Computed values

| Crystal | Space group | Case | Functional | Remark | Computed E_g^dir [eV] | experiment |
|---|---|---|---|---|---|---|
| Ga3SbAs2 | P3m1, trigonal | (11-20) face, 8.4 Å film | DFT (PBE) | - | 0.953 | - |
| YTaO4 | P21, monoclinic | (100) face, 15.3 Å film | HSE06@PBE | - | 4.766 | bulk YTaO4 (C2/c): band gap = 5.0 eV (transmittance) |
| ordered Hg0.8Zn0.2Te | R3m, rhombohedral | (11-20) face, 9.1 Å film | hybrid DFT (HSE06) | - | 1.451 | - |
| rutile MgF2 | P42/mnm | (100) surface, 11.6 Å film | HSE06@PBE | - | 8.887 | bulk MgF2 (P42/mnm): band gap = 12.4 eV (reflectance) |
| Sn2SbBr | P-6m2, hexagonal | (11-20) face, 4.3 Å film | hybrid DFT (HSE06) | - | 0.746 | - |
| ordered PbS0.8Te0.2 | C2/m, monoclinic | (010) face, 8.6 Å film | DFT (r2SCAN) | - | 1.622 | - |
| Ca3CdO4 | P4/mmm, tetragonal | (110) face, 7.1 Å film | DFT (r2SCAN) | - | 2.705 | - |
| HfZrS4 | C2/m | sheet, 2 layers | PBE0@PBE | - | 2.697 | - |
| Cd4S2SeTe | Cm, monoclinic | (010) face, 8.6 Å film | DFT (PBEsol) | - | 1.554 | - |
| MgTe | - | (11-20) film, about 9 Å thick | hybrid DFT (HSE06) | - | 3.515 | - |
| Pt3S2Se4 | C2/m, monoclinic | free-standing 2D crystal, 1 layer | PBE0 | - | 3.024 | - |
| Li2AgAlN2 | Pmn21, orthorhombic | (100) face, 9.7 Å film | HSE06@PBE | doubtful: the cells may differ in a second way, such as a distortion that only some of them made, so their differences needn't come from the stated change | 1.898 | - |
| InAs | - | film with its surfaces parallel to the (110) planes, about 11 Å thick | PBE0@PBE | - | 1.765 | - |
| ordered W0.5Mo0.5Se2 | Pmma, orthorhombic | - | PBE0@PBE | - | 2.221 | W0.5Mo0.5Se2 (alloy, P63/mmc): smallest direct gap = 1.6 eV (80 K, reflectance) |
| ordered SnS1.5Se0.5 | Cm, monoclinic | free-standing 2D crystal, 2 layers | PBE+D3(BJ) | - | 1.028 | - |
| BaAg2SnSe4 | I222, orthorhombic | (010) face, 3.9 Å film | HSE06@PBE | - | 2.830 | - |
| InGaAlP3 | Cm, monoclinic | - | HSE06@PBE | - | 2.411 | - |
| SnGe4C | P3m1 | (11-20) surface, 3.9 Å film | DFT (PBE) | - | 0.557 | - |
| WTe2 | R3m | sheet, 1 layer | rVV10 | - | 1.023 | - |
| SrFI | P4/nmm, tetragonal | - | PBE+D3(BJ) | - | 4.388 | - |
| SiO2 | Cc | (010) surface, 13.2 Å film | HSE06@PBE | - | 3.526 | bulk SiO2 (P42/mnm): optical gap = 8.75 eV (single crystal, 290 K, optical absorption threshold) |
| ordered As2S1.5Se1.5 | Cm, monoclinic | free-standing 2D crystal, 2 layers | HSE06@PBE | - | 1.401 | - |
| NaSb | P21/c, monoclinic | (001) face, 16.4 Å film | HSE06@PBE | - | 1.271 | bulk NaSb (monoclinic, P21/c): band gap = 0.8 eV (approximate) |
| SbPO4 | P21/m, monoclinic | (010) face, 14.6 Å film | PBE+D3 | - | 3.775 | - |